First-principles data

crystal; space group; experiment; functional; remark; formation energy from the elements [eV per atom]
cubic SrTiIrGa; F-43m; -; r2SCAN; -; -0.18
orthorhombic Cd3S2Se; Imm2; -; PET-MAD-S 1.6 (machine-learned potential); -; -0.80
rhombohedral CdGa4Sb4Te; R3m; -; PET-OMAD-S (machine-learned potential); -; -0.16
hexagonal BaPdTe; P-6m2; -; r2SCAN; -; -1.36
CuAu-type copper indium sulfide; -; CuInS2 (I-42d): formation enthalpy -221.7 kJ/mol; r2SCAN; -; -0.66
tetragonal CaZnO2; P-4m2; -; LDA; -; -2.31
Cs2Rb2OBr2; I4/mmm; -; optB88-vdW; -; -1.96
trigonal Cu2TiF6; P-31m; -; r2SCAN; -; -2.54
monoclinic InGa3P2Sb2; Pm; -; AM05; doubtful: it includes the strain energy of another functional's geometry; -0.14
trigonal Co2SnSi2; P-3m1; -; PBEsol; -; -0.25
tetragonal AuCuGa2Se4; I-4; -; HSE06; -; -0.53
LaPdZnPb2; I-4m2; -; WC; -; -0.36
orthorhombic CaAg; Cmcm; formation enthalpy -56 kJ/mol (alpha-TlI type, solution calorimetry); PBEsol; -; -0.31
trigonal H2Sb2ZrO6; P-3m1; -; rVV10; doubtful: it relaxed to a cell whose proportions differ from the given one's by over 8%; -1.44
trigonal InAl3P3As; P3m1; -; optB88-vdW; doubtful: it includes the strain energy of another functional's geometry; -0.55
triclinic AlGaNP; P1; -; r2SCAN+D3(BJ); -; -0.58
Hg2Zn2Se3Te; Pm; -; LDA; -; -0.37
trigonal rubidium hexachloroplumbate; P-3m1; Rb2PbCl6 (Fm-3m): formation enthalpy -1293 kJ/mol (single crystal, 298 K); optB86b-vdW; -; -1.50
trigonal TiSi2O6; P-31m; -; PBEsol; -; -2.86
tetragonal LaIrGa3; I4mm; -; vdW-DF-C09; -; -0.65
LiSc2TaO6; P21/c; -; PBEsol; -; -3.14
hexagonal LuYPd4Al2; P-6m2; -; PET-OMat-S (machine-learned potential); -; -0.96
RuNiAg2; Fm-3m; -; PBEsol; -; 0.65
monoclinic Si6GeCSn4; C2; -; PBEsol; -; 0.28
tetragonal Ba4H4At3Br; I4mm; -; PBEsol; -; -1.31
monoclinic In2TeS4; C2/m; -; rev-vdW-DF2; -; -0.45
cubic V6Sn2O; Fm-3m; -; HSE06; -; -0.47
tetragonal In3PAs2; I-4m2; -; LDA; -; -0.21
Ca4Mg2Sb3As; Cm; -; mBEEF; -; -1.01
trigonal GeSn10C; P3m1; -; r2SCAN+SOC; -; 0.33
MgZn4HgO6; C2; -; MACE-MPA-0 (machine-learned potential); -; -1.41
orthorhombic TaWV2P4; Fmm2; -; PET-OMat-S (machine-learned potential); -; -0.73